Within GGA-PBEsol, a sheet of SnSe2 is found to have an EA of 5.15 eV.
Within rev-vdW-DF2, an ultrathin sheet of Ge<sub>2</sub>SeTe [P2<sub>1</sub>/m] (2 layers) (remark: doubtful: the cells may differ in a second way, such as a distortion that only some of them made, so their differences needn't come from the stated change) is found to have an EA of 4.04 eV.
Within revPBE+D3, an ultrathin sheet of BiSbSeTe<sub>2</sub> [R3m] (1 layer) (remark: doubtful) is found to have an EA of 4.32 eV.
Within PW91, the (11-20) surface of InGaSb2 [P3m1] (8.9 Å film) is found to have an EA of 3.86 eV.
Within GGA-PBEsol, the (010) surface of TlSbSn<sub>2</sub>O<sub>6</sub> [Amm2] (8.6 Å film) is found to have an EA of 3.71 eV.
Within PBE0@PBE, a sheet of InGaSSe (remark: doubtful) is found to have an EA of 3.38 eV.
Within GGA-PBE, an As dopant on a Se site (site 5 of 5) in a sheet of Ga<sub>6</sub>Se<sub>5</sub>S (1 in 15) is found to have an EA of 5.38 eV.
Within HSE, a thin (110)-oriented layer of caesium iodide (about 10 Å thick, with Rb for the outermost Cs) is found to have an EA of 1.80 eV.
Within rVV10, the (010) surface of Ga<sub>3</sub>PAs<sub>2</sub> [Imm2] (17.8 Å film) is found to have an EA of 4.16 eV.
Within LDA, the (11-20) surface of Sn2GeSi [R3m] (8.4 Å film, hydrogen-capped) is found to have an EA of 3.94 eV.
An ultrathin sheet of indium(II) sulfide [P6<sub>3</sub>/mmc] (2 layers) was studied in optB86b-vdW, where its EA equals 4.87 eV.
Within HSE, the (110) surface of rock-salt calcium monotelluride [Fm-3m] (8.9 Å film) is found to have an EA of 2.42 eV. In the lab, CaTe (Fm-3m) shows an electron affinity of 3.53 eV (temperature dependence of conductivity and thermionic emission).
The (11-20) surface of wurtzite beryllium telluride (12.0 Å film) was studied in GGA-PBEsol, where its EA equals 3.17 eV.
Within GGA-PBE, the (0001) surface of α-gallia (9.1 Å film) is found to have an EA of 4.23 eV. When Ga2O3 (β) is measured, the electron affinity is 4 eV (bulk).
Within GGA-PBEsol, the (010) surface of NbVO<sub>5</sub> [Cm] (5.6 Å film) is found to have an EA of 4.88 eV.
Within HSEsol, the (010) surface of Sc<sub>2</sub>GeHfO<sub>7</sub> [Cm] (13.2 Å film) is found to have an EA of 2.26 eV.
The (11-20) surface of InAlAsBi [R3m] (20.1 Å film) was studied in RPBE, where its EA equals 3.98 eV.
The (100) surface of Cd<sub>2</sub>ZnS<sub>3</sub> [I-4m2] (8.1 Å film) was studied in r²SCAN+D3(BJ), where its EA equals 4.05 eV.
A thin (001)-oriented layer of Rb<sub>2</sub>CaH<sub>4</sub> (about 15 Å thick, with Br for the outermost H) was studied in rev-vdW-DF2, where its EA equals 2.43 eV.
Within GGA-PBE, the (0001) surface of InGaO<sub>3</sub> [R-3] (4.8 Å film) is found to have an EA of 4.10 eV.
The (010) surface of ScAlN2 [Cm] (15.4 Å film) was studied in rev-vdW-DF2, where its EA equals 2.27 eV.
Within HSE03, the (110) surface of chalcopyrite CuInS2 [I-42d] (7.8 Å film) is found to have an EA of 4.13 eV. Experiment gives CuInS2 (chalcopyrite, I-42d) an electron affinity of 4.04 eV.
A thin (110)-oriented layer of cadmium(II) telluride (about 9 Å thick, with Se for the outermost Te) was studied in LDA, where its EA equals 4.40 eV.
Within SCAN, the (110) surface of fluorite-type strontium dichloride [Fm-3m] (7.3 Å film) is found to have an EA of 1.20 eV.